Simulation summary

According to PBEsol, a neutral vacant O site (site 4 of 4) in GeSiO<sub>4</sub> in Pc (24-atom supercell) has an average outward relaxation of the first-neighbor shell around the defect of -0.290 Å and a greatest distance moved by any host atom of 0.453 Å.
According to PBEsol, a neutral B vacancy in AlB2-type HfB2 in P6/mmm (24-atom cell, Hf-rich) has a formation enthalpy of 2.16 eV.
According to HSE06@PBE, the (001) surface of GeSiN2O in P21 (4.8 Å film) has a computed band gap of 3.88 eV.
At the PBEsol level, CdMgCs<sub>2</sub>Br<sub>6</sub>(10-10) surface in P-3m1 (6.6-Å-thick slab) shows an ionization potential of 5.80 eV.
According to r²SCAN, B20 RuSi(001) surface (7.1-Å-thick slab) has a computed band gap of 0.00 eV. As measured, bulk RuSi (P213) has a band gap of 0.31 eV (activated resistivity).
At the PBE+D3 level, a neutral In vacancy in InGa3Se2S2 in P3m1 (32-atom cell) shows a computed largest energy gap near the Fermi level of 0.957 eV and a computed ε(lowest unoccupied) − ε(highest occupied) of 0.000 eV.
At the revPBE level, a two-dimensional structure of W<sub>3</sub>MoS<sub>4</sub>Se<sub>4</sub> (remark: doubtful) shows an electron affinity of 3.89 eV.
At the PBE level, neutral Si on the C site in Si<sub>4</sub>Ge<sub>3</sub>C in P-43m (32-atom supercell) shows a N(E) within ~0.4 eV of E<sub>F</sub> of 0.058 states/eV per atom.
According to PBE, Al<sub>5</sub>GaN<sub>6</sub>(10-10) surface in P31m (14.1-Å-thick slab) has a computed direct band gap of 2.885 eV.
At the PBE+D3 level, SnMg<sub>2</sub>Br<sub>6</sub> in C2/m (remark: doubtful: it includes the strain energy of another functional's geometry) shows a ΔH<sub>f</sub> of -1.46 eV/atom.
At the HSEsol level, a two-dimensional structure of CdI2-type SnSe<sub>2</sub> (number of layers: 4) shows a computed band gap of 1.17 eV. When bulk SnSe2 (trigonal, P-3m1) is measured, the band gap is 0.97 eV.
At the PBEsol level, the (11-20) surface of CoAg in P-6m2 (9.3 Å film) shows a nearest-neighbor distance averaged over all atoms of 2.448 Å, a z<sub>max</sub> − z<sub>min</sub> of the slab's atomic positions of 8.482 Å and a minimum atomic pair distance r<sub>min</sub> of 2.214 Å.